Simulation summary

Q: What does SevenNet-l3i5 (machine-learned potential) give for HgZnS2O8 (Pm)?
A: The ΔE$_f$ is -1.18 eV per atom.

Q: What does PET-OMAD-S (machine-learned potential) give for ordered Cs$_{0.25}$Rb$_{0.75}$ (Fm$\bar{3}$m, No. 225)?
A: The ΔE$_f$ is 0.00 eV per atom.

Task: estimate the r2SCAN meta-GGA result for AgHF2 (R-3m) (remark: doubtful: it includes the strain energy of another functional's geometry).
Answer: ΔE$_f$ -1.41 eV per atom

Q: What does vdW-DF-cx give for Sc3AlIn2N6 (Cm) (remark: doubtful: it includes the strain energy of another functional's geometry)?
A: The ΔE$_f$ is -1.39 eV per atom.

In experiments on PbFCl (P4/nmm), the formation enthalpy is -534.7 kJ/mol, or -1.847 eV/atom (298 K).
Q: What does PET-MAD-S 1.6 (machine-learned potential) give for matlockite (PbFCl) (P4/nmm, No. 129)?
A: The ΔE$_f$ is -2.06 eV per atom.

Q: What does DFT (PBEsol) give for thortveitite-type indium digermanate?
A: The ΔE$_f$ is -1.67 eV per atom.

In experiments on TiO2 (phase not stated), the formation enthalpy is -218 kcal/mol (298 K).
Q: What does DFT (PBEsol) give for titanium(IV) oxide-II (Pbcn, No. 60)?
A: The ΔE$_f$ is -3.12 eV per atom.

Task: estimate the vdW-DF-C09 result for Pb$_5$SSe$_2$Te$_2$ (R3m, No. 160) (remark: doubtful: it includes the strain energy of another functional's geometry).
Answer: ΔE$_f$ -0.55 eV per atom

Q: What does DFT (PBEsol) give for Ni$_3$CoFe$_4$ (Cmmm, No. 65)?
A: The ΔE$_f$ is -0.02 eV per atom.

Q: What does r2SCAN meta-GGA give for InAlCu$_2$F$_8$ (Immm, No. 71) (remark: doubtful: it includes the strain energy of another functional's geometry)?
A: The ΔE$_f$ is -2.47 eV per atom.

Q: What does DFT (PBEsol) give for ScTaB4 (Pmmm)?
A: The ΔE$_f$ is -0.95 eV per atom.

Q: What does DFT-LDA give for Zn$_6$Te$_3$S$_2$Se (P$\bar{4}$m2, No. 115)?
A: The ΔE$_f$ is -0.59 eV per atom.

Task: estimate the DFT (PBE) result for Mg$_5$CaTe$_6$ (Cm, No. 8) (remark: doubtful: it includes the strain energy of another functional's geometry).
Answer: ΔE$_f$ -0.95 eV per atom

Task: estimate the DFT (PBEsol) result for SnGe$_7$Si$_4$ (P3m1, No. 156).
Answer: ΔE$_f$ 0.07 eV per atom

Q: What does PET-OMAD-S (machine-learned potential) give for ordered InAs$_{0.4}$Sb$_{0.6}$ (I$\bar{4}$m2, No. 119)?
A: The ΔE$_f$ is -0.11 eV per atom.

Q: What does PET-OMat-S+D3(BJ) (machine-learned potential) give for Li3PSe3S (Cm)?
A: The ΔE$_f$ is -0.84 eV per atom.

Q: What does MACE-MPA-0 (machine-learned potential) give for Sr$_4$Sb$_4$BiP$_3$ (I4mm, No. 107)?
A: The ΔE$_f$ is -0.62 eV per atom.

Task: estimate the r2SCAN meta-GGA result for Zr6GaTe2 (P-62m).
Answer: ΔE$_f$ -0.70 eV per atom

Q: What does PET-MAD-S 1.6 (machine-learned potential) give for ordered Hf$_{0.5}$Ti$_{0.5}$Si$_2$ (Amm2, No. 38)?
A: The ΔE$_f$ is -0.55 eV per atom.

Q: What does MACE-MPA-0 (machine-learned potential) give for RuTiCa$_2$O$_6$ (P4/mmm, No. 123)?
A: The ΔE$_f$ is -2.54 eV per atom.

Q: What does PBE+rVV10L give for NbTaO$_5$ (P1, No. 1) (remark: doubtful: it includes the strain energy of another functional's geometry)?
A: The ΔE$_f$ is -2.76 eV per atom.

Experiment gives InSe (R3m) a formation enthalpy of -118 kJ/mol (at 298 K).
Task: estimate the PBE+D3(BJ) result for 3R-indium(II) selenide.
Answer: ΔE$_f$ -0.48 eV per atom

Task: estimate the PET-OMAD-S+D3(BJ) (machine-learned potential) result for BeBrCl (Ima2, No. 46).
Answer: ΔE$_f$ -1.36 eV per atom

Q: What does WC give for Ta$_3$PbC$_2$Ge$_2$ (Cmm2, No. 35) (remark: doubtful: it includes the strain energy of another functional's geometry)?
A: The ΔE$_f$ is 0.52 eV per atom.